First-principles data

| formula | space group | system | method | remark | result | observed |
|---|---|---|---|---|---|---|
| KNaO8I2 | No. 166 | - | SevenNet-l3i5+D3(BJ) (machine-learned potential) | doubtful: the cell is unstable against strain in DFT | elastic constant C11 30.12 GPa; elastic constant C12 6.79 GPa; elastic constant C13 8.10 GPa; elastic constant C33 50.53 GPa; elastic constant C44 -6.23 GPa | - |
| CaMnBi2 | No. 119 | uniaxially strained by +3% along [100] | DFT (PBEsol) | - | lattice constant c 20.89 Å; density 8.086 g/cm³; mean distance to the nearest neighbour 3.013 Å; shortest distance from Bi to its first shell of neighbours 2.769 Å; longest distance from Bi to its first shell of neighbours 3.431 Å; mean transverse strain -0.971 % | - |
| Ge2SiC | No. 156 | ε_biax = -1.5% in the (0001) plane | DFT (PBE) | - | volume 17 Å³ per atom | - |
| Na2HCl | R-3m | -1% biaxial strain in the (10-10) plane | HSE06@PBE | - | computed smallest direct gap 5.089 eV | - |
| sulfur | No. 12 | - | PET-MAD-S 1.6 (machine-learned potential) | - | volume 20 Å³ per atom | S (Fddd): volume 25.76 Å³/atom (298 K, diffraction) |
| GaAl2BN4 | No. 187 | 4 GPa | PBE+D3(BJ) | - | change in volume -8.989 % | - |
| cadmium fluoride | - | ultrathin sheet, uniaxial strain of +0.8% parallel to the shortest primitive vector | r2SCAN meta-GGA | - | energy relative to the unstrained cell 0.135 meV/atom; uniaxial stress, positive in tension 0.330 N/m | - |
| CrTi6C4Al | No. 187 | ε_biax = +1% in the (0001) plane | r2SCAN meta-GGA | - | density of states within about 0.4 eV of the Fermi level 0.388 states/eV per atom; spin polarisation near the Fermi level 6.67 %; largest spin moment on one atom 3.337 μB; energy relative to the unstrained cell 3.051 meV/atom; mean in-plane stress, positive in tension 3.969 GPa | - |
| ordered FeSe0.25Te0.75 | No. 99 | uniaxially strained by -4.5% along [100] | PBE+D3(BJ) | - | volume 19 Å³ per atom | - |
| Ti2Si3C5 | No. 156 | uniaxially strained by -1% along [0001] | DFT (PBEsol) | without LO-TO splitting | top optical phonon 857 cm⁻¹ | - |
| zinc-blende ZnS | F-43m | +1.5% shear strain between [110] and [001] | Stillinger-Weber (force field) | - | lowest optical phonon at the zone centre (negative if imaginary) 472.3 cm⁻¹ | - |
| Zn6SeTe5 | No. 8 | - | DFT (PBEsol) | - | hole mass (harmonic mean over directions) 0.187 m_e; shear modulus (Hill average) 24.71 GPa; Young's modulus (Hill average) 64.09 GPa; Poisson's ratio (Hill average) 0.297; longitudinal speed of sound in a polycrystal 3.876 km/s | - |
| AgHgAsS3 | No. 9 | ε_biax = -0.5% in the (001) plane | HSE06@PBE | - | computed band gap 2.0 eV | unstrained AgHgAsS3 (Cc): band gap 1.9 eV (powder) |
| tin ditelluride | No. 164 | - | PBE+D3(BJ) | - | density of states within about 0.2 eV of the Fermi level 0.541 states/eV per atom; mean Fermi velocity 9.340 10⁵ m/s | - |
| In4Ga2P5As | No. 6 | - | DFT (PBE) | - | hole mass (harmonic mean over directions) 0.095 m_e | - |
| InGaSb2 | P3m1 | - | DFT-LDA | - | bulk modulus 50 GPa | - |